β-Zn2V2O7 (C2/m) by optB88-vdW -> orientationally averaged effective hole mass (harmonic average) 1.935 m₀
ordered Hf0.5Zr0.5TiVRu (P-4m2, #115) by DFT (LDA) -> computed VBM–CBM gap 0.0 eV
W2TiMoS8 (P3m1, #156), (0001)-plane biaxial strain: -1.6% by r²SCAN+rVV10 -> mean atomic volume 18 Å³/atom
ZnSiO3 (Pnma, #62) by DFT-PBEsol -> static k value 20
ordered Mg2Zn0.5Hg0.5As2 (P3m1, #156), uniaxial [0001] strain of -4.5%, laterally clamped by TPSS -> photon energy at which the absorption coefficient reaches 10 μm⁻¹ 1.442 eV, reflectivity R(λ = 589 nm) 43.01 %, real refractive index (589 nm) 4.415, Im(ñ) at 589 nm 1.290, real refractive index (193 nm) 0.954, Im(ñ) at 193 nm 2.466
CH4 (I-43m, #217), under 0.5 GPa by PET-MAD-S 1.6+D3(BJ) (machine-learned potential) (remark: without LO-TO splitting) -> highest phonon wavenumber at q = 0 (without LO–TO splitting) 3144 cm^-1
ordered HfRhSb0.75As0.25 (P-43m, #215), keeping the Ti4Rh4Sb3As lattice by hybrid DFT (HSE06) (remark: doubtful: two programs disagree under PBEsol) -> CBM effective mass 0.34 m₀
AlRuNi2C (P4/mmm, #123) by DFT (r2SCAN) -> mass density 7.633 g/cc, average nearest-neighbor distance 2.057 Å, lattice constant a 3.764 Å, c-axis lattice parameter 3.954 Å, mean distance between the aluminum site and the 12 closest atoms 2.707 Å
CuSnSb2 (I-42d, #122), under 4.5 GPa by DFT-PBEsol -> mean atomic volume 27 Å³/atom
K2CdSiTe4 (Fmm2, #42) by hybrid DFT (HSE06) -> lattice constant a 12.24 Å, cell parameter along the b axis 12.32 Å, c-axis lattice parameter 21.52 Å, mass density 4.479 g/cc, average nearest-neighbor distance 2.855 Å, d_min(K–first shell) 3.557 Å
BaTi2O5 (Pnma, #62) by DFT-PBEsol -> CBM effective mass 1.81 m₀
tetragonal TiIr, -2.4% uniaxial strain parallel to [001] by TPSS -> mean atomic volume 15 Å³/atom [experiment: unstrained TiIr (P4/mmm): volume = 14.74 Å³/atom (diffraction)]
double perovskite Ba2MgMoO6 by DFT-PBEsol -> mean atomic volume 13 Å³/atom
BiSbO2Se (Cmmm, #65), (001)-plane biaxial strain: -0.75% by DFT (r2SCAN) -> lattice constant a 5.364 Å, cell parameter along the b axis 12.07 Å, c-axis lattice parameter 5.457 Å, mass density 8.306 g/cc, average nearest-neighbor distance 2.430 Å, d_min(Bi–first shell) 2.360 Å
Mg2Ni (Fm-3m) by PET-OMat-S (machine-learned potential) -> mean atomic volume 19 Å³/atom [experiment: Mg2Ni (P6222): volume = 17.17 Å³/atom (diffraction)]
Mn3P (I-4, #82) by DFT-PBEsol -> mean atomic volume 11 Å³/atom [experiment: volume = 12.13 Å³/atom (diffraction)]
Ta2TiWCo8 (P-4m2), at 6 GPa by EAM (force field) -> mean atomic volume 13 Å³/atom
Ta3WSe8 (R-3m, #166) by rMS-RPBEl (remark: doubtful: it includes the strain energy of another functional's geometry) -> ΔEf -0.5 eV atom⁻¹
Zr2CoAs2 (P63/mmc) by PET-OMat-S (machine-learned potential) -> ΔEf -0.9 eV atom⁻¹
Fe5Co2Sn (I4/mmm, #139) by PBEsol+DMFT -> maximum dynamically screened moment of a d shell in the paramagnetic state 2.317 μB, largest instantaneous d-electron local moment 2.594 μB
InGa4P4Sb (Imm2), +2% biaxial strain in the (001) plane, other dimensions held by DFT (r2SCAN) -> computed VBM–CBM gap 0.3 eV
CS2 (P4_2/mnm, #136), (001)-plane biaxial strain: +1.5% by PET-OMAD-S+D3(BJ) (machine-learned potential) (remark: doubtful: it relaxed to a cell whose proportions differ from the given one's by over 8%) -> mean atomic volume 24 Å³/atom
TlGaSTe (P3m1, #156), (0001)-plane biaxial strain: +3% by r²SCAN+D3(BJ) -> N(E) within ~0.2 eV of EF 0.060 states/eV per atom, strain energy 10.99 meV per atom, average in-plane stress (tensile positive) 2.015 GPa
Y4Zn4AlPb (P4/m, #83), (100)-plane biaxial strain: -2.4% by PET-MAD-S 1.6 (machine-learned potential) -> strain energy 10.53 meV per atom, average in-plane stress (tensile positive) -3.304 GPa